compound & space group & case & method & remark & result & measured \\
\hline
CsHClF & Ima2 & Se substituting for Cl, 1 in 8 & HSE06@PBE & - & calculated widest gap near the Fermi level 2.804 eV; calculated gap between filled and empty levels 1.800 eV; net spin moment of the cell 1 μB; largest spin moment on one atom 0.344 μB & - \\
willemite-II Si3N4 & - & C_N defect, site fraction 1/16 & hybrid DFT (HSE06) & doubtful & calculated widest gap near the Fermi level 2.424 eV & undoped Si3N4 (amorphous): band gap 5.0 eV (stoichiometric) \\
beta-Li3PO4 & Pmn21 & neutral O vacancy (site 1 of 3), 32-atom cell & HSE06@PBE & - & calculated widest gap near the Fermi level 5.760 eV; calculated gap between filled and empty levels 5.760 eV & undoped Li3PO4 (Pnma): optical gap 8.37 eV (single crystal, 78 K, optical absorption edge at K = 100 cm-1) \\
CdBe4S3Se2 & Cm & O_i[0] defect, 30-site supercell & DFT (PBEsol) & - & calculated widest gap near the Fermi level 1.439 eV; calculated gap between filled and empty levels 1.439 eV & - \\
HfTi3O8 & P2 & neutral Ti vacancy (site 3 of 3), 24-atom cell & DFT (PBEsol) & - & calculated widest gap near the Fermi level 3.051 eV; calculated gap between filled and empty levels 0.000 eV & - \\
Ge3Si3N8 & Cc & Sb_Ge defect (site 2 of 3), site fraction 1/6 & HSE06@PBE & - & calculated widest gap near the Fermi level 1.664 eV; calculated gap between filled and empty levels 1.080 eV; net spin moment of the cell 0.998 μB; largest spin moment on one atom 0.164 μB & - \\
CrOCl & Pmmn & V_O[0] defect, 24-site supercell & hybrid DFT (HSE06) & - & calculated widest gap near the Fermi level 1.685 eV; calculated gap between filled and empty levels 1.685 eV; net spin moment of the cell 24 μB; largest spin moment on one atom 2.928 μB & undoped CrOCl (Pmmn): band gap 2.8 eV \\
Al4P3N & P-43m & Se_P defect, site fraction 1/12 & hybrid DFT (HSE06) & - & calculated widest gap near the Fermi level 1.216 eV; calculated gap between filled and empty levels 0.000 eV & - \\